Computed values

Within DSH, trigonal indium aluminum nitride InAlN$_2$ in No. 156 ([0001] axis strained uniaxially by -1.5%) is found to have a calculated bandgap of 2.1 eV. In the lab, Al0.5In0.5N (alloy, wurtzite, P63mc) shows an optical gap of 2.56 eV (film, sputtered on sapphire, degenerate n-type 10^20-10^21 cm-3, Burstein-Moss shifted).
Within DFT-HSE06, Al2PSb in P3m1 (-1.5% uniaxial strain along [11-20]) is found to have a calculated bandgap of 0.9 eV.
Within DFT-HSE06, Ba3MgO4 in Cmmm is found to have a calculated bandgap of 3.2 eV.
rhombohedral GaAl$_6$N$_4$As$_3$ in No. 160 was studied in DFT-r2SCAN, where its calculated bandgap equals 0.0 eV.
monoclinic C$_3$IN in No. 11 (under 6 GPa pressure) was studied in r2SCAN0, where its calculated bandgap equals 4.0 eV.
Within MS1, tetragonal Al$_8$NP$_7$ in No. 115 (under 3 GPa pressure) is found to have a calculated bandgap of 1.4 eV.
Within DFT-r2SCAN, Ca2Y2AgAuSe2Te4 in Amm2 is found to have a calculated bandgap of 1.2 eV.
tetragonal Mg-Ti-Ag compound Mg$_2$Ti$_3$Ag in No. 123 was studied in r2SCAN+D3(BJ)-ATM (remark: doubtful), where its calculated bandgap equals 0.0 eV.
Within DFT-HSE06, trigonal Zr$_2$S$_3$Te in No. 156 (under biaxial strain of -0.5% in the (0001) plane) is found to have a calculated bandgap of 0.0 eV.
TiNb3C2 in P3m1 was studied in HISS, where its calculated bandgap equals 0.0 eV.
Within DFT-HSE06, Mg3Pd2AuGa3 in P-62m is found to have a calculated bandgap of 0.0 eV.
Within DFT-HSE06, monoclinic In$_3$AsSeS in No. 5 is found to have a calculated bandgap of 0.0 eV.
1T-HfS$_2$ in No. 164 ([1-100] axis strained uniaxially by +2.4%) was studied in HSE06+D3(BJ), where its calculated bandgap equals 1.8 eV. Measurements on unstrained HfS2 (CdI2-type layered hexagonal, P-3m1) find a band gap of 2.01 eV (single crystal, 300 K, optical absorption).
monoclinic lead cadmium sulfide PbCd$_3$S$_4$ in No. 8 was studied in DFT-r2SCAN, where its calculated bandgap equals 1.7 eV.
tetragonal barium strontium ruthenium oxide Ba$_2$SrRuO$_6$ in No. 87 ((001) plane strained biaxially by -1.5%, remaining dimensions unchanged) was studied in DFT-HSE06 (remark: not the ground state; doubtful), where its calculated bandgap equals 0.7 eV.
Within DFT-HSE06, monoclinic Ca$_2$Cd$_3$Se$_4$Te in No. 8 ([100] axis strained uniaxially by +0.75%) is found to have a calculated bandgap of 1.4 eV.